First-principles data

- Hf$_{3}$PdC [#63]: r²SCAN computed band gap 0.00 eV
- chalcopyrite ZnSiSb$_{2}$: derived from HSE06+D3, and from the study of doping limits (r2SCAN, against HSE06's band edges) span between the two doping limits 0.88 eV
- HgZn$_{3}$Te$_{4}$ [#31]: G0W0 with the Wannier-Mott model (from r2SCAN) (remark: with the binding by the Wannier-Mott model) computed optical gap by G0W0 and the Bethe-Salpeter equation 1.80 eV, energy of the lowest direct exciton by G0W0 and the Bethe-Salpeter equation 1.80 eV
- Hf4CuN2 [Cmcm], neutral N vacancy: r²SCAN change of the net moment by a vacancy 0.00 μB
- La$_{2}$ZrSe$_{5}$ [#62]: r²SCAN energy of formation -2.08 eV per atom
- YWN$_{2}$ [#2]: r2SCANh computed band gap 0.48 eV
- β-gallium sesquioxide: r²SCAN bulk modulus 182 GPa [experiment: bulk modulus = 202 GPa (β)]
- Na$_{4}$OBr$_{2}$ [#139]: RPA on RPBE's orbitals, for r2SCAN+rVV10's lowest face surface energy by the RPA 0.20 J/m²
- CF-type calcium monoaluminate: HSE06 volume 9.4 Å³ per atom [experiment: CaAl2O4 (P21/c): volume = 12.76 Å³/atom (diffraction)]
- S12A7 [#82], cadmium incorporated on the aluminum sublattice: r2SCAN, against HSE06's band edges defect's acceptor level, above the valence-band top 1.11 eV, defect's deepest level, from the nearer band edge 1.11 eV, peak of the defect's emission 0.48 eV, defect's classical barrier to capture 0.05 eV
- CrCo [#123]: r²SCAN (remark: the magnetic order is undecided) net moment 0.00 μB per atom
- LiSr$_{8}$Cu$_{15}$O$_{16}$ [#12]: HSE06 computed band gap 3.31 eV
- Cu2GaAlSe4 [I-4], (110) surface: r²SCAN surface energy 0.45 J/m²
- Sc3AsS [Pnma]: r²SCAN surface energy of the lowest termination of the easiest face 0.94 J/m², work function of the lowest termination of the easiest face 3.52 eV
- WNi3 [Pmmn]: RPA on RPBE's orbitals, for r2SCAN's lowest face surface energy by the RPA 2.73 J/m²
- Sm$_{3}$OSF$_{5}$ [#6]: r²SCAN density 6.62 g/cm³, energy above competing phases -2 meV/atom
- YMg$_{5}$Pd$_{6}$ [#65]: r²SCAN density 7.00 g/cm³, energy above competing phases 24 meV/atom, cohesive energy 3.83 eV/atom, states at Fermi level 0.41 per eV per atom
- Ga8Nb7SbO32 [Cm], (203) surface: r²SCAN surface energy 0.83 J/m²
- AlSiTe [#166]: r²SCAN electronic permittivity by r2SCAN 7.80
- PaNi4Pt [F-43m]: r²SCAN shear modulus 80 GPa, Young's modulus 212 GPa
- V9Te8 [P1]: r²SCAN computed band gap 0.13 eV
- Ge$_{3}$As$_{2}$Te$_{6}$ [#166]: r²SCAN net moment 0.00 μB per atom
- La$_{2}$SnTe [#15]: RPBE (remark: −1.15 eV on another face) adsorption energy of O by RPBE -0.91 eV
- Zn$_{17}$W$_{18}$TcN$_{36}$ [#8]: r²SCAN density 11.73 g/cm³, energy above competing phases 87 meV/atom, cohesive energy 5.20 eV/atom
- Ca4AsCl5 [C2/m]: r2SCAN+U ΔSCF, scaled to measurement estimated energy of Ce³⁺'s lowest 4f-5d absorption 2.55 eV
- TaPt$_{2}$Cu [#59]: r²SCAN energy of formation -0.64 eV per atom
- MgCu$_{2}$Ge$_{2}$ [#139]: r²SCAN shear modulus 19 GPa, Young's modulus 54 GPa
- Ga$_{15}$AlMo$_{8}$O$_{48}$ [#42]: r2SCANh computed band gap 1.86 eV
- NaPd2Se3 [P-3m1]: r2SCAN+rVV10 elongation of the equilibrium shape 1, flatness of the equilibrium shape 2.65, share of the equilibrium shape on its main form of face 55 %, mean surface energy of the equilibrium shape 0.542 J/m², formation energy of a 5 nm particle -0.476 eV per atom, sphericity of the equilibrium shape 0.79
- (010)-oriented LiNi$_{3}$AlO$_{5}$ surface [#8], slab: large: the study of adsorption in HSE06+D4 (starting from r2SCAN's structures) adsorption energy of H by HSE06+D4 0.99 eV
- ZrSn$_{2}$ [#70]: r²SCAN shear modulus 61 GPa, Young's modulus 151 GPa
- orthorhombic lanthanum dititanate [#36]: HSE06 electronic permittivity 4.69, lowest optical vibration at Γ 42 cm⁻¹, highest vibration at Γ, with the longitudinal shift 862 cm⁻¹